DFT results

HISS run on tetragonal Nb₂V (space group I4/mmm) finished: volume = 16.3 Å³ per atom
vdW-DF3-opt1 run on trigonal PdRh (space group P3̄m1) finished: volume = 14.3 Å³ per atom
r2SCAN run on ZrTiCo2Cu2In2 (space group P-4m2), -0.8% biaxial strain in the (110) plane finished: volume = 14.9 Å³ per atom
PET-MAD-S 1.6 (machine-learned potential) run on tetragonal Al₂GaIn₂As₅ (space group I4̄m2) finished: volume = 25.0 Å³ per atom
PBEsol run on monoclinic Pb₂SnS₂I₂ (space group C2/m) finished: volume = 32.8 Å³ per atom
r2SCAN run on beta-Ga₂O₃ (space group C2/m) finished: volume = 10.5 Å³ per atom; vs experiment: volume 10.44 Å³/atom (273 K, diffraction)
PBEsol+D3 run on cubic InNaRbKF₆ (space group F4̄3m) finished: volume = 15.7 Å³ per atom
r2SCAN run on tetragonal InAlLa₂Sr₄O₂ (space group I4/mmm) finished: volume = 27.0 Å³ per atom
r²SCAN+SOC run on hexagonal Zn₄V₃ (space group P6/mmm) finished: volume = 14.2 Å³ per atom
r²SCAN+rVV10 run on Nb2PdNiZn2In2 (space group P-4m2) finished: volume = 16.0 Å³ per atom
GAM run on monoclinic Ru₆Al₂NbTi₃ (space group C2/m) finished: volume = 14.4 Å³ per atom
r2SCAN run on monoclinic AlIn₄As₂Sb₃ (space group Cm) finished: volume = 31.1 Å³ per atom